Calculated properties

Task: estimate the r²SCAN result for NaCo(CO3)2 in R-3 (non-spin-polarized).
Answer: modulus of rigidity 53 GPa and modulus of elasticity 130 GPa

Task: estimate the r²SCAN result for Cs2NaCuCl6 in Fm-3m.
Answer: magnetic moment 0.00 μ_B/atom

Task: estimate the r²SCAN+rVV10 result for Ca2SeCl2 in P-3m1.
Answer: crystal density 2.88 g/cm3, ΔE vs. competing phases 19 meV/atom and cohesive energy per atom 4.55 eV atom⁻¹

Task: estimate the r²SCAN result for BaO2 in P6_3/mmc.
Answer: calculated band-gap energy 3.25 eV

Q: What does PBEsol+DMFT at 600 K with a fixed double counting, paramagnetic give for CoNi2H2 in P-3m1 (double counting: fixed, kelvin: 600)?
A: The DMFT bandgap E_g in the PM phase is 0.0 eV, the m*/m_band (DMFT) is 1.8, the DMFT electronic specific heat coefficient per formula unit is 34.3 mJ/(mol K²), the largest long-lived local moment along one axis in paramagnetic DMFT is 0.5 μ_B and the maximum DMFT instantaneous local moment √⟨m_z²⟩ is 1.47 μ_B.

Q: What does r²SCAN give for Mn2AlB2 MAB phase (non-spin-polarized)?
A: The mean atomic volume is 8.8 Å3/atom.
In experiments on Mn2AlB2 (Cmmm), the volume is 9.35 Å³/atom (diffraction).

Task: estimate the G₀W₀@r²SCAN (with r²SCAN's spin-orbit coupling added) result for LiBaF3 in Pm-3m.
Answer: calculated E_g^dir (G0W0+SOC) 10.83 eV and calculated E_g,dir − E_g (G0W0+SOC) 0.00 eV

Task: estimate the r²SCAN result for CuMnS2 in I-42d.
Answer: crystal density 4.00 g/cm3, ΔE vs. competing phases 14 meV/atom, cohesive energy per atom 3.95 eV atom⁻¹ and D(E_F) 0.45 per eV per atom

Task: estimate the r²SCAN result for CaGa3N3 in P3m1.
Answer: mean atomic volume 12.7 Å3/atom

Q: What does r²SCAN give for Cs4Mn5Fe3As8 in C222?
A: The calculated band-gap energy is 0.00 eV.

Q: What does PBE give for LuIrZn2 in Fm-3m?
A: The ΔE_f is -0.39 eV atom⁻¹.

Q: What does GW (G₀W₀@r²SCAN) give for Rb4BeP2 in R-3m (start: r²SCAN)?
A: The calculated band-gap energy is 2.24 eV.

Task: estimate the HSE06 result for NaCl3 in Cmcm.
Answer: calculated band-gap energy 4.14 eV

Task: estimate the HSE06 result for Fe2O3 in Pna21.
Answer: mean atomic volume 10.6 Å3/atom
In the lab, Fe2O3 (Pna21) shows a volume of 10.56 Å³/atom (diffraction).

Task: estimate the r²SCAN+rVV10 result for Cs3AuPb4 in P-4m2.
Answer: modulus of rigidity 9 GPa and modulus of elasticity 22 GPa

Task: estimate the PBE result for Ti2CO in R-3m.
Answer: ΔE_f -1.76 eV atom⁻¹